First-principles data

intermetallic MnRhHg2 (space group Fm-3m), P = 3 GPa; LDA; density of states within about 0.2 eV of the Fermi level 0.640 states/eV per atom; mean Fermi velocity 4.583 10⁵ m/s; spin polarisation near the Fermi level -24.13 %; largest spin moment on one atom 3.499 μB
Zr2GeSiO8 (space group C2/m); HSE06@PBE; calculated smallest direct gap 3.281 eV
BiSbSe3 (space group R3m); r²SCAN+D4; lowest optical phonon at the zone centre (negative if imaginary) 44.18 cm⁻¹
CuSn8Sb (space group C222), on the lattice of AuSn8Sb; PBEsol (remark: doubtful); density of states within about 0.2 eV of the Fermi level 0.545 states/eV per atom
In5Sb4Bi (space group R3m); PBEsol; lattice constant a 4.644 Å; lattice constant c 56.73 Å; density 5.973 g/cm³; mean distance to the nearest neighbour 2.832 Å; shortest distance from Sb to its first shell of neighbours 2.824 Å; longest distance from Sb to its first shell of neighbours 2.835 Å
intermetallic TaW2 (space group I4/mmm); SCAN; density of states within about 0.2 eV of the Fermi level 0.359 states/eV per atom; mean Fermi velocity 8.213 10⁵ m/s
indium gallium aluminum oxide InGaAl2O6 (space group Cm), biaxially strained by +4.5% in the (010) plane; PBE (remark: doubtful); hole mass (harmonic mean over directions) 4.181 m_e
SnC3 (space group P-4m2), +1.6% uniaxial strain along [001]; PBE0@PBE; calculated band gap 1.5 eV
WMoSe4 (space group P-6m2); rVV10; bulk modulus 51 GPa
ordered GeS0.25Se0.75 (space group Pm); WC; calculated band gap 0.7 eV [experiment: GeS0.25Se0.75 (alloy, Pnma): band gap 1.27 eV (nanostructure, diffuse reflectance)]
In5GaAs2P4 (space group P1), uniaxial strain ε = -1% along [010]; PBEsol; longest distance from P to its first shell of neighbours 2.563 Å; mean transverse strain 0.271 %
layered perovskite Sr2MoO4 (space group I4/mmm), +4.5% shear strain between [001] and [100]; SCAN; density of states within about 0.2 eV of the Fermi level 0.330 states/eV per atom
intermetallic RuIn3 (space group P4_2/mnm), uniaxial strain ε = -3% along [110]; HSE06@PBE; calculated band gap 0.5 eV
MnGeO3 ilmenite; r²SCAN; largest spin moment on one atom 4.507 μB [experiment: ordered moment 4.6 μB (for Mn, 4.2 K, time-of-flight neutron powder diffraction)]
intermetallic Fe4Ni (space group C2/m), biaxially strained by +3% in the (100) plane; PET-OMat-S (machine-learned potential); energy relative to the unstrained cell 9.377 meV/atom; mean in-plane stress, positive in tension -1.709 GPa
AgNaClBr (space group P3m1); PET-OMat-S (machine-learned potential); energy of formation -1.1 eV per atom
cubic BaTiO3, under uniaxial strain of -3.6% in the [110] direction, other dimensions fixed; PET-OMat-S (machine-learned potential); energy relative to the unstrained cell 17.62 meV/atom; uniaxial stress, positive in tension -12.48 GPa
AlB3N4 (space group Imm2), at 2 GPa; PBE+D3(BJ); volume 9 Å³ per atom
Fe3Co4Pt5 (space group Pmmm); PBE; density of states within about 0.4 eV of the Fermi level 0.890 states/eV per atom; spin polarisation near the Fermi level -49.71 %; largest spin moment on one atom 3.078 μB
ordered In0.75Al0.25N (space group R3m); PBE; energy of formation -0.2 eV per atom
Tl3SbTe3 (space group R3m), +6.75% shear, axes [0001] and [11-20]; GW (G0W0@PBEsol); calculated band gap 0.4 eV
Ti3V2CN4 (space group R3m), at 12 GPa; r²SCAN; calculated band gap 0.0 eV
Tl2Ga2SeTe3 (space group Fmm2), uniaxial strain ε = +1.5% along [100]; PBEsol; longest distance from Tl to its first shell of neighbours 3.512 Å; mean transverse strain -0.408 %
B2 AuZn (space group Pm-3m); PET-OMat-S (machine-learned potential) (remark: without LO-TO splitting); top optical phonon 129 cm⁻¹